DFT results

| Compound | Space group | Case | experiment | Theory | Result |
|---|---|---|---|---|---|
| Ga2PI | P3m1 | - | - | r²SCAN | calculated band gap 0.40 eV |
| Ir3Ge7-type molybdenum antimonide | - | under 4 GPa pressure | - | r²SCAN | volume 21.6 Å³/atom |
| wurtzite InAs | P63mc | - | InAs (F-43m): bulk modulus 58 GPa | PET-OMAD-S (machine-learned potential) | bulk modulus 52 GPa |
| Br<sub>2</sub>ClLiNa<sub>2</sub> | P3m1 | ε<sub>biax</sub> = -3% in the (0001) plane | - | GW (G0W0 from LDA) | calculated band gap 6.53 eV |